Compound  Symmetry  System  Method  Remark  Result  experiment
ScRh2Pb  Fm-3m  -  r²SCAN  -  calculated band-gap energy 0.00 eV  -
orthorhombic perovskite lanthanum chromium oxide  -  -  r2SCAN+U  -  atomic volume 11.8 Å³/atom  volume 11.71 Å³/atom (diffraction)
Tl2MnSnTe4  I-42m, #121  -  derived from the RPA on the spins' coupling (on r2SCAN+U's orbitals)  -  EFM − E_AFM for the lowest antiparallel configuration (RPA) 8 meV per magnetic atom  -
spinel LiTi2O4  Fd-3m  (100) surface  r²SCAN  -  specific surface energy 1.12 J m⁻²  -
Y3AlN2  P6_3/mmc, #194  -  the RPA on formation and cohesion (on r2SCAN's orbitals)  -  RPA cohesive energy 5.62 eV per atom; E_f (RPA) -1.35 eV per atom  -
Al2O3  Pbcn  -  diffusion Monte Carlo on cohesion (with LDA's fixed nodes, against r2SCAN)  -  diffusion Monte Carlo correction to the cohesive energy -0.01 eV per atom  -
La2SnTe  C2/c, #15  -  r2SCAN+rVV10  -  formation energy -1.43 eV per atom  -
Mg2V8O15  C2/c, #15  -  r²SCAN  the magnetic order is undecided  maximum atomic magnetic moment μ_max 1.40 μB; magnetisation μ0M 0.66 T; abs(P(EF)) 100 %; energy advantage of parallel spin alignment over the best alternative arrangement 1 meV per magnetic atom  -
Cu2InGaTe4  I-4, #82  (110) slab  r2SCAN+rVV10  -  specific surface energy 0.48 J m⁻²  -
Mg2Cd3TeS4  I-4m2, #119  light: lamp, lifetime: 1, gap: HSE06, bands: semilocal, shift: 0.13  AMSET (on r2SCAN's bands)  with an input set by hand  electron mobility in the cell 191.0 cm² V⁻¹ s⁻¹; hole mobility μp in the solar cell 23.4 cm² V⁻¹ s⁻¹  -
Mo2Cr21C6  Fm-3m  no spin  r²SCAN  -  bulk modulus 316 GPa  -
NaMn3V4O12  Im-3  (211) surface  r²SCAN  -  specific surface energy 1.19 J m⁻²  -